Cs5F4I (space group C2/m) was studied in GGA-PBEsol, where its mean atomic volume equals 33.2 Å³/atom. In3AlSb4 (space group Amm2) was studied in GGA-PBEsol, where its mean atomic volume equals 33.2 Å³/atom. Within HSE06 hybrid DFT, Ru4Ni3PdP4 (space group P-43m) is found to have a mean atomic volume of 12.9 Å³/atom. KSbTe2 (space group C2/c) was studied in r2SCAN meta-GGA, where its mean atomic volume equals 40.8 Å³/atom. Within LAK, CaZr2Ir2 (space group I4/mmm) is found to have a mean atomic volume of 23.1 Å³/atom. Within GGA-PBEsol, Sc3Co6AlIn2 (space group C2/m) is found to have a mean atomic volume of 13.8 Å³/atom. TiCuAl5 (space group P4/mmm) was studied in HSE06 hybrid DFT, where its mean atomic volume equals 15.8 Å³/atom. Within GGA-PBEsol, Nb6MoZn (space group I4/mmm) is found to have a mean atomic volume of 16.8 Å³/atom. Measurements on unstrained CO2 (Pa-3) find a volume of 14.82 Å³/atom (150 K, diffraction). CO2 (space group C2) (-2% biaxial strain in the (001) plane) was studied in optB88-vdW, where its mean atomic volume equals 9.1 Å³/atom. H3SBr (space group R3m) was studied in HSE06+D3, where its mean atomic volume equals 15.8 Å³/atom. ZrTa2C (space group Cmmm) was studied in HISS, where its mean atomic volume equals 16.2 Å³/atom. Rh5Ni (space group P4/mmm) was studied in BEEF-vdW, where its mean atomic volume equals 13.8 Å³/atom. TiPdAu (space group I4mm) (-1.5% biaxial strain in the (110) plane) was studied in HSE06 hybrid DFT, where its mean atomic volume equals 15.5 Å³/atom. Within HSE12s, Si4GeSn3 (space group P2) is found to have a mean atomic volume of 25.4 Å³/atom. Within MS-B86bl, In4Al2NSb5 (space group Pm) is found to have a mean atomic volume of 29.7 Å³/atom. When Ti (P63/mmc) is measured, the volume is 17.66 Å³/atom (diffraction). Within MEAM (force field), alpha-titanium (space group P63/mmc) is found to have a mean atomic volume of 17.6 Å³/atom.